{"compound": "CaZr2Ni2", "space_group": "#139", "system": "on the lattice of CaZr2Ir2", "method": "rev-vdW-DF2", "theoretical band-gap energy [eV]": 0.00}
{"compound": "Ag2HgGeS2Te2", "space_group": "C2", "system": "-4.5% uniaxial strain along [010]", "method": "PBEsol", "remark": "doubtful: the gap is so narrow that the bands may be crossed or inverted", "theoretical band-gap energy [eV]": 0.08}
{"compound": "Li2Al", "space_group": "#65", "method": "HSE06", "theoretical band-gap energy [eV]": 0.00}
{"compound": "ordered Cd0.25Zn0.75Se0.5S0.25Te0.25", "space_group": "#8", "method": "LDA", "theoretical band-gap energy [eV]": 0.76}
{"compound": "Sn7C", "space_group": "#6", "system": "+1.8% shear strain between [001] and [010]", "method": "r2SCAN", "theoretical band-gap energy [eV]": 0.00}
{"compound": "KBiTeSe", "space_group": "#160", "method": "HSE06", "theoretical band-gap energy [eV]": 1.74}
{"compound": "ordered Sn0.125Ge0.625Si0.25", "space_group": "#25", "method": "LDA", "theoretical band-gap energy [eV]": 0.00}
{"compound": "Nb2Tl", "space_group": "#139", "method": "r2SCAN+SOC", "theoretical band-gap energy [eV]": 0.00}
{"compound": "LaPtI", "space_group": "#164", "system": "+2.25% biaxial strain in the (0001) plane", "method": "rVV10", "theoretical band-gap energy [eV]": 0.94}
{"compound": "Ba2CaB2Te2Se4", "space_group": "#2", "method": "DD-RSH-CAM", "theoretical band-gap energy [eV]": 2.49}
{"compound": "Ba3Lu4O9", "space_group": "#155", "experimental value": "Ba3Lu4O9 (R3): band gap = 5.64 eV (powder, diffuse reflectance)", "method": "r2SCAN", "theoretical band-gap energy [eV]": 3.60}
{"compound": "TiSnPtS6", "space_group": "#146", "system": "+1.2% biaxial strain in the (0001) plane", "method": "HSE06+D3(BJ)", "theoretical band-gap energy [eV]": 1.00}
{"compound": "MgIn2O4", "space_group": "#227", "system": "on the lattice of CdIn2O4", "method": "M05", "theoretical band-gap energy [eV]": 4.10}
{"compound": "Sr3CdS4", "space_group": "#221", "method": "rev-vdW-DF2", "theoretical band-gap energy [eV]": 0.00}
{"compound": "LaAu2AgAl2", "space_group": "#164", "method": "r2SCAN", "theoretical band-gap energy [eV]": 0.00}
{"compound": "ordered K0.4Li0.6I", "space_group": "#12", "system": "+5.4% shear strain between [001] and [010]", "method": "DD-RSH-CAM+SOC", "theoretical band-gap energy [eV]": 5.80}
{"compound": "Ca3S2Se", "space_group": "#164", "method": "AM05", "theoretical band-gap energy [eV]": 2.14}
{"compound": "Rb2Li2ThO4", "space_group": "#12", "method": "HSE06", "theoretical band-gap energy [eV]": 4.28}
{"compound": "BeZn2Te3", "space_group": "#156", "method": "LDA+U", "theoretical band-gap energy [eV]": 1.84}
{"compound": "Li4AgNI2", "space_group": "#71", "method": "HSE06", "theoretical band-gap energy [eV]": 2.47}
{"compound": "Y2InP", "space_group": "#166", "method": "PBEsol", "theoretical band-gap energy [eV]": 0.00}
{"compound": "R-Nb2O5", "experimental value": "Nb2O5 (amorphous): band gap = 3.4 eV", "method": "HSE06", "theoretical band-gap energy [eV]": 3.72}
{"compound": "ordered RbAl0.5Ga0.5Si0.5Ge0.5", "space_group": "#8", "method": "evGW@r2SCAN", "theoretical band-gap energy [eV]": 0.40}
{"compound": "CdZnGeO4", "space_group": "#26", "method": "r2SCAN0", "theoretical band-gap energy [eV]": 2.60}